## UAgTlTe3 (No. 63)
r²SCAN+rVV10 results
electrons per atom (filled shells, U 5f): 3.0
band centre from the Fermi level (filled shells, U 5f): -0.84 eV
electrons per atom (filled shells, Te 5s): 1.7
band centre from the Fermi level (filled shells, Te 5s): -11.00 eV
electrons per atom (filled shells, Te 5p): 4.3
band centre from the Fermi level (filled shells, Te 5p): -2.44 eV

## Pt2CaLiSi2 (No. 164)
DFT-r2SCAN results
permittivity at 633 nm (ε1): -9.7
permittivity at 633 nm (ε2): 11

## AuPt2La2 (No. 127)
DFT-r2SCAN results
nearest neighbours (Pt–Pt): 2.87 Å
nearest neighbours (La–Pt): 2.92 Å
nearest neighbours (Pt–Au): 3.09 Å

## Y3AgSiS7 (P63)
r²SCAN shifted to the HSE06 gap results
refractive index at long wavelengths: 2.57
electronic permittivity: 6.62
refractive index at 589 nm: 2.72
birefringence at long wavelengths: 0.037
birefringence at 589 nm: 0.051
Abbe number: 14

## PuUO4 (No. 166)
r²SCAN+U results
remark: One compound that might be among its lowest competing phases, U5PuO12 (structure by analogy, space group C2/m, with 18 atoms in its primitive cell), went uncalculated, so the energy above the hull may be too low
energy above hull: 0.0 meV/atom

## La4ScMg5 (P4/mmm)
DFT-r2SCAN results
field gradient Vzz (Sc): 0.68 ×10²¹ V/m²
field gradient's asymmetry (Sc): 0.00
quadrupole coupling size (Sc): 3.60 MHz
highest NQR line (Sc): 0.772 MHz

## Ni3Sc2Si5 (No. 72)
DFT-r2SCAN results
permittivity at 633 nm (ε1): 2.9
permittivity at 633 nm (ε2): 20

## Al2ZnSc3 (No. 123)
DFT-r2SCAN results
permittivity at 633 nm (ε1): 0.50
permittivity at 633 nm (ε2): 27

## SrPtO3 (Cmcm)
DFT-r2SCAN results
elastic constant (C44): 72.4 GPa
elastic constant (C55): 56.1 GPa
elastic constant (C66): 83.0 GPa

## BiInNi2Hf2 (No. 122)
DFT-r2SCAN results
field gradient Vzz (Hf): 7.70 ×10²¹ V/m²
field gradient's asymmetry (Hf): 0.99
quadrupole coupling size (Hf): 627 MHz
highest NQR line (Hf): 120 MHz
field gradient Vzz (Ni): -3.49 ×10²¹ V/m²
field gradient's asymmetry (Ni): 0.93

## Ir2La6Te3Se (No. 12)
r²SCAN+rVV10 results
plasma frequency: 1.77 eV
rms Fermi velocity: 2.70 ×10⁵ m/s
resistivity times mean free path: 47.4 ×10⁻¹⁶ Ω m²
lowest plasma frequency: 1.13 eV
highest plasma frequency: 2.10 eV
resistivity times mean free path along best axis: 33.8 ×10⁻¹⁶ Ω m²

## C8H16Br4S4Sn (Cmcm)
r²SCAN+rVV10 results
bulk over shear modulus: 1.78
longitudinal sound speed: 3.15 km/s
transverse sound speed: 1.79 km/s
mean sound speed: 1.99 km/s
Debye temperature: 253 K
minimum lattice thermal conductivity: 0.68 W/(m K)

## Zn5Y2Ge (No. 63)
DFT-r2SCAN results
electrons per atom (filled shells, Y 4d): 2.6
band centre from the Fermi level (filled shells, Y 4d): -2.24 eV
electrons per atom (filled shells, Zn 3d): 9.9
band centre from the Fermi level (filled shells, Zn 3d): -7.50 eV
electrons per atom (filled shells, Ge 4s): 1.5
band centre from the Fermi level (filled shells, Ge 4s): -8.83 eV

## Pt5Ni6V (No. 71)
DFT-r2SCAN results
states at the Fermi level: 1.00 per eV per atom

## Ca2Pt2AlSn3 (Cm)
DFT-r2SCAN results
field gradient Vzz (Al): 3.59 ×10²¹ V/m²
field gradient's asymmetry (Al): 0.03
quadrupole coupling size (Al): 12.7 MHz
highest NQR line (Al): 3.81 MHz

## Rh8Eu3B6 (No. 69)
DFT-r2SCAN results
volume: 13.7 Å³ per atom
experiment: volume 13.71 Å³/atom (diffraction)

## InCuTi4N2 (No. 187)
DFT-r2SCAN results
electrons per atom (filled shells, In 5p): 2.3
band centre from the Fermi level (filled shells, In 5p): -3.32 eV
electrons per atom (filled shells, N 2p): 4.1
band centre from the Fermi level (filled shells, N 2p): -5.56 eV

## Al7Th2 (No. 55)
DFT-r2SCAN results
width of hyperbolic range: 0.00 eV
mean interband ε2 from 800 to 2500 nm: 67

## Li2PdSb (F-43m)
DFT-r2SCAN results
interband ε2 (3 eV): 4.4
interband ε2 (5 eV): 7.4

## Fr3GeS3 (No. 12)
r²SCAN+rVV10 results
mean Bader charge (Fr): 0.80 e
mean Bader charge (Ge): 1.05 e
mean Bader charge (S): -1.15 e

## GdK3At6 (No. 5)
r²SCAN+rVV10 results
mean Bader charge (K): 0.81 e
mean Bader charge (Gd): 1.82 e
mean Bader charge (At): -0.71 e

## ScSeCl (No. 59)
r²SCAN+rVV10 results
electron effective mass: 1.50 electron masses

## Zn3In (Cmcm)
DFT-r2SCAN results
absorption of a small sphere in water (400 to 700 nm): 4.0 μm²/μm³
absorption of a small sphere in water (700 to 1350 nm): 1.9 μm²/μm³

## Rb3TaTe2S2 (Fmm2)
r²SCAN+rVV10 results
electron density of states mass: 1.2 m_e
effective density of conduction states at 300 K: 3.3e+19 per cm³
distance to the next conduction band: 0.19 eV
hole mass: 1.1 m_e
hole density of states mass: 1.8 m_e
effective density of valence states at 300 K: 6e+19 per cm³